Calculated properties

Co2NiAl (P4/mmm, No. 123) | DFT-HSE06 | magnetic moment per atom 0.9 Bohr magnetons per atom
AcCuF6 (C2/m, No. 12), 7.5 GPa | DFT (LDA) | magnetic moment per atom 0.0 Bohr magnetons per atom
ScIrCo4 (F-43m, No. 216) | HISS | magnetic moment per atom 1.2 Bohr magnetons per atom
YMnRuGe2 (F222, No. 22) | DFT-r2SCAN | magnetic moment per atom 0.6 Bohr magnetons per atom
Ba2Er2O5 (C2/m, No. 12), (010)-plane biaxial strain: +2.25% | DFT-PBEsol | magnetic moment per atom 0.7 Bohr magnetons per atom
sodium nickelate (P2_1/c, No. 14), applied [100]–[010] shear of +4.5% | HSE12s | magnetic moment per atom 0.2 Bohr magnetons per atom
Nb3Co2Al3 (P-62m, No. 189), fixed Nb3Co2In3 cell | DFT-r2SCAN | magnetic moment per atom 0.3 Bohr magnetons per atom
FeC2N2SeS (Cm, No. 8) | optB86b-vdW (remark: not the ground state) | magnetic moment per atom 0.6 Bohr magnetons per atom
DyAg3Ga2 (P6/mmm, No. 191) | LDA+U (remark: doubtful: the cells may be in different spin or electronic states, so their differences needn't come from the stated change) | magnetic moment per atom 0.7 Bohr magnetons per atom
D03 Mn3Ga | DFT-PBEsol (remark: not the ground state) | magnetic moment per atom 0.7 Bohr magnetons per atom; vs measured: Mn3Ga (cubic D0_3, Fm-3m): saturation moment per atom 0.133 μB (film, 300 K, on V-buffered MgO, possible atomic disorder)
L10 IrMn (P4/mmm), +5.4% shear strain between [110] and [001] | DFT-HSE06 | magnetic moment per atom 0.0 Bohr magnetons per atom
TaTiFe4 (F-43m, No. 216) | AM05 | magnetic moment per atom 0.8 Bohr magnetons per atom
ordered Cs0.5Rb1.5CoO2 (Amm2, No. 38) | Hartree-Fock | magnetic moment per atom 0.6 Bohr magnetons per atom
manganese copper nitride (P-4m2, No. 115) | PBEsol+SOC | magnetic moment per atom 0.0 Bohr magnetons per atom
Mg3Y2Mn (P4/mmm, No. 123) | DFT-r2SCAN (remark: doubtful: it relaxed to a cell whose proportions differ from the given one's by over 8%) | magnetic moment per atom 0.6 Bohr magnetons per atom
Mn4Al3Si (P4/mmm, No. 123), (001)-plane biaxial strain: +2.25% | DFT (LDA) | magnetic moment per atom 0.7 Bohr magnetons per atom
MnHfF6 (R-3, No. 148), fixed MnTiF6 cell | DFT-r2SCAN | magnetic moment per atom 0.6 Bohr magnetons per atom
Mn2CoSn (F-43m, No. 216), [111] axis strained uniaxially by -1.2% | DFT-PBEsol (remark: doubtful) | magnetic moment per atom 0.8 Bohr magnetons per atom; vs measured: unstrained Mn2CoSn (F-43m): saturation moment per atom 0.745 μB (polycrystal, 5 K, SQUID)
CaFeOS (P2_1, No. 4), (100)-plane biaxial strain: -2.4% | DFT-PBEsol | magnetic moment per atom 0.0 Bohr magnetons per atom
ordered CoNiGe0.5Si0.5 (P4mm, No. 99) | DFT-PBEsol | magnetic moment per atom 0.1 Bohr magnetons per atom
MgMn2O3 (Immm, No. 71), fixed MgCu2O3 cell | DFT-r2SCAN | magnetic moment per atom 1.7 Bohr magnetons per atom
Mn2Ge (P6_3/mmc, No. 194), (0001)-plane biaxial strain: -0.5% | WC | magnetic moment per atom 1.7 Bohr magnetons per atom
Co7Al (Fm-3m, No. 225), under uniaxial strain of +1.5% in the [001] direction, other dimensions fixed | PBEsol+SOC | magnetic moment per atom 1.3 Bohr magnetons per atom
SrMn2Sb2 (P-3m1), -1% biaxial strain in the (0001) plane | r2SCAN+SOC (remark: not the ground state) | magnetic moment per atom 1.7 Bohr magnetons per atom